Calculated properties

Calculations on C2N3Nb3Ta2 (Amm2) with DFT (r2SCAN) yield a volume per atom of 11.1 Å³ per atom.
With DFT (PBE), we obtain for SrPbSn2O6 (Amm2) a formation energy per atom of -1.77 eV per atom.
Calculations on HgTe (I-4m2) with DFT (r2SCAN) yield a D(E) averaged from about 0.2 eV below to about 0.2 eV above EF of 0.361 states/eV per atom and a Fermi velocity averaged over the Fermi surface of 11.72 10⁵ m/s.
With DFT (PBE), we obtain for B6Co21Sb2 (Fm-3m) a volume per atom of 10.1 Å³ per atom. In experiments on it, the volume is 10.25 Å³/atom (diffraction).
Calculations on Ga2Se4Zn (Ama2) (biaxially strained by +1% in the (001) plane, cell otherwise fixed) with HSE06@PBE yield a theoretical VBM–CBM gap of 1.67 eV. In experiments on unstrained Ga2Se4Zn (phase not stated), the band gap is 2.2 eV (298 K, approximate).
With DFT (PBEsol), we obtain for Nd2Se3 (P-3m1) a formation energy per atom of -1.72 eV per atom. Experiment gives Nd2Se3 (I-43d) a formation enthalpy of -941.4 kJ/mol, or -1.9514 eV/atom.
With PET-MAD-S 1.6 (machine-learned potential), we obtain for Ga2InN3 (P-3m1) a volume per atom of 10.5 Å³ per atom.
Calculations on TaW4 (C2/m) with PET-OMat-S (machine-learned potential) yield a lowest ω_opt(Γ) (< 0 if imaginary) of 129.1 cm-1.
Calculations on PtRb2S2 (Immm) (-3.6% strain along [100], no Poisson relaxation) with DFT (r2SCAN) yield a CBM effective mass of 0.71 m₀.
Calculations on cubic perovskite F3KMn (Pm-3m) with DFT (PBEsol) yield a bulk modulus K of 69 GPa. Experimentally, it has a bulk modulus of 64.89 GPa (perovskite, single crystal, 298 K, adiabatic, ultrasonic pulse).
Calculations on MgTe4Y2 (P-6m2) (biaxial ε∥ = -1%, (0001) plane) with HSE06@PBE yield a theoretical lowest direct bandgap of 1.878 eV.
Calculations on CaZn2O3 (R3) (at 5 GPa) with CHGNet 0.3.0 (machine-learned potential) yield a volume per atom of 13.4 Å³ per atom.
With DFT (PBE), we obtain for TiNbCo4Al2 (P-4m2) (-0.5% biaxial strain in the (001) plane) a length of lattice vector a of 3.547 Å, a c of 8.152 Å, a ρ of 6.971 g/cm³, an average nearest-neighbor distance ⟨dNN⟩ of 2.508 Å, a shortest Co–neighbor distance in the first coordination shell of 2.508 Å and a longest Co–X distance (X = first-shell neighbor) of 2.737 Å.
Calculations on ordered Sn0.5Ge2.5N4 (R-3m) (at p = 8 GPa) with DFT (LDA) yield a volume per atom of 10.0 Å³ per atom.
With GW (G0W0 from PBE), we obtain for orthorhombic KNbO3 a theoretical lowest direct bandgap of 4.492 eV.
Calculations on MnP-type TeZr (Pnma) with DFT (PBEsol) yield a D(E) averaged from about 0.2 eV below to about 0.2 eV above EF of 0.393 states/eV per atom.